First-principles data

| Crystal | Space group | Functional | Remark | Heat of formation [eV per atom] | observed |
|---|---|---|---|---|---|
| Ta5Ru3 | Cmmm | SCAN | - | -0.4 | - |
| ZrAg2In | P2/m | DFT (LDA) | doubtful: it includes the strain energy of another functional's geometry | -0.1 | - |
| V5Pt3 | P-4m2 | DFT-HSE06 | - | -0.5 | - |
| CsCdAs | P4/nmm | DFT-HSE06 | - | -0.5 | - |
| CaCd2ZnO4 | Imma | MACE-MPA-0 (machine-learned potential) | - | -1.7 | - |
| BaCu2In | R-3m | DFT-r2SCAN | - | -0.2 | - |
| Ta2Te | P4/nmm | rVV10 | - | -0.1 | - |
| LiNaMoSe4 | I-4 | r2SCAN+D3(BJ) | doubtful: it relaxed to a cell whose proportions differ from the given one's by over 8% | -0.7 | - |
| MgCdZn2Te4 | P3m1 | WC | doubtful: it includes the strain energy of another functional's geometry | -0.5 | - |
| MgHg2ZnTe4 | P-4m2 | DFT-PBEsol | - | -0.4 | - |
| Ir4Ni2AlIn5 | I4/mmm | DFT-r2SCAN | - | -0.2 | - |
| TiReS3Se | P3m1 | r2SCAN+D3(BJ) | - | -0.9 | - |
| La2Au4ZnGaIn2 | C222 | MACE-MPA-0 (machine-learned potential) | - | -0.6 | - |
| Li4IrCu | I422 | DFT-r2SCAN | - | 0.0 | - |
| Ag2ZrTeO6 | R3 | DFT-PBEsol | - | -1.4 | - |
| CsPO3 | Immm | DFT-r2SCAN | - | -2.3 | CsPO3 (P21/c): formation enthalpy -1241 kJ/mol, or -2.573 eV/atom (298.15 K, National Bureau of Standards evaluation) |